First-principles data

TiZrC2 (R-3m, rhombohedral), (11-20) surface, 9.6 Å thick film / DFT (r2SCAN) / density of states within about 0.2 eV of the Fermi level: 0.258 states/eV per atom
Sb2SeTe2 (R3m, rhombohedral) / HSEsol / calculated band gap: 0.27 eV; vs measured: Sb2SeTe2 (alloy, R-3m): band gap = 0.38 eV (4.2 K, infrared transmission)